At the vdW-DF-C09 level, the (001) surface of HfZr4N5 [I4/m] (4.5 Å thick layer) shows a calculated bandgap energy of 0.00 eV.

According to HSE03, the (11-20) surface of Li2NbBiO6 [R-3] (5.2 Å thick layer) has a calculated bandgap energy of 2.41 eV.

At the LDA level, the (110) surface of VCoSi [F-43m] (9.6 Å thick layer) shows a calculated bandgap energy of 0.00 eV.

At the r²SCAN level, the (110) surface of AgCu [P4/nmm] (4.0 Å thick layer) shows a calculated bandgap energy of 0.00 eV.

At the GGA-PBEsol level, Na2TeO3 [P321] shows a calculated bandgap energy of 2.96 eV.

At the GGA-PBEsol level, the (110) surface of CrSi2 (chromium disilicide) [I4/mmm] (8.7 Å thick layer) (remark: doubtful) shows a calculated bandgap energy of 0.00 eV. As measured, bulk CrSi2 (P6222) has a band gap of 0.3 eV (approximate value).

At the vdW-DF-C09 level, WMoSe4 [Cm] shows a calculated bandgap energy of 0.84 eV. Measurements on Mo0.5W0.5Se2 (monolayer, P63/mmc) find an optical gap of 1.65 eV (monolayer, 12 K, photoluminescence).

According to GGA-PBEsol, Ag2CuSb [Pmn21] has a calculated bandgap energy of 0.00 eV.

At the GGA-PBE level, Ta2AsP [Imm2] shows a calculated bandgap energy of 0.00 eV.

At the GGA-PBEsol level, the (311) surface of Nb [Im-3m] (5.5 Å film) shows a calculated bandgap energy of 0.00 eV. Experiment gives bulk Nb (Im-3m) a band gap of 0 eV (a metal, no gap).

At the rVV10 level, a nanosheet of MnZnCl4 [C2/m] (1 monolayer) shows a calculated bandgap energy of 1.71 eV.

At the PBE0 level, Ag4GeCS6 [Cm] shows a calculated bandgap energy of 2.20 eV.

According to PBE0@PBE, the (010) surface of Sr2HfO4 [Pbam] (5.2 Å film) has a calculated bandgap energy of 4.66 eV.

According to PBE0@PBE, a nanosheet of 1T-hafnium diselenide [P-3m1] (N = 2 layers) has a calculated bandgap energy of 1.87 eV. When bulk HfSe2 (P-3m1) is measured, the band gap is 1.31 eV (20 K, transmittance and thermoreflectance).

According to rSCAN, the (001) surface of InGaBi2 [P4_2/nmc] (4.9 Å thick layer) has a calculated bandgap energy of 0.00 eV.

According to r²SCAN, the (101) surface of Na4SSe [P4/mmm] (3.8 Å film) has a calculated bandgap energy of 2.73 eV.

According to HSE, the (010) surface of Ge2STe [Cm] (12.1 Å thick layer) has a calculated bandgap energy of 1.38 eV.

At the GGA-PBE level, the (100) surface of Fe3Co2Pd [Cmmm] (4.0 Å thick layer) shows a calculated bandgap energy of 0.00 eV.

At the PBE0 level, NaLiNb2O6 [R3] shows a calculated bandgap energy of 5.34 eV.

At the HSE level, the (11-20) surface of NaYbS2 [R-3m] (5.8 Å thick layer) (remark: 4f levels left out) shows a calculated bandgap energy of 2.81 eV. In the lab, bulk NaYbS2 (R-3m) shows a band gap of 2.7 eV (optical absorption).

According to PBEsol+D3, the (100) surface of Mg2SnO4 [Pbam] (10.4 Å film) has a calculated bandgap energy of 1.65 eV.

According to optB86b-vdW, Si3Ge5 [P1] has a calculated bandgap energy of 0.00 eV.

At the PBE0@PBE level, the (0001) surface of corundum-type gallium oxide (6.7 Å thick layer) shows a calculated bandgap energy of 5.69 eV. In experiments on bulk Ga2O3 (α, corundum, R-3c), the band gap is 5.1 eV.

According to GGA-PBE, BaPbS2O8 [Pmc2_1] has a calculated bandgap energy of 4.31 eV.

According to LDA, the (110) surface of CoAgAl2 [P4/mmm] (8.1 Å film) has a calculated bandgap energy of 0.00 eV.

According to SCAN, a (110)-oriented slab of HgTe (mercury telluride) (roughly 12 angstroms thick) has a calculated bandgap energy of 0.36 eV.

According to HSE06@PBE, the (100) surface of Cd2ZnS2Se [I-4m2] (6.1 Å thick layer) has a calculated bandgap energy of 2.46 eV.

According to HSEsol, the (110) surface of B2 potassium iodide (15.4 Å thick layer) has a calculated bandgap energy of 3.93 eV. Experimentally, bulk KI (Fm-3m) has a band gap of 6.17 eV.

According to HSE, the (100) surface of orthorhombic zinc silicon nitride (7.9 Å thick layer) has a calculated bandgap energy of 3.25 eV.

At the r²SCAN level, a (010)-oriented slab of PtSi (platinum silicide) (about 7 Å thick, with palladium in place of the outermost platinum) shows a calculated bandgap energy of 0.00 eV.

At the LDA level, a nanosheet of TiPtSe2Te2 [Cm] (N = 2 layers) (remark: doubtful: the gap is so narrow that the bands may be crossed or inverted) shows a calculated bandgap energy of 0.05 eV.

According to GGA-PBEsol, the (11-20) surface of Al2CTe [R3m] (7.2 Å thick layer) has a calculated bandgap energy of 0.78 eV.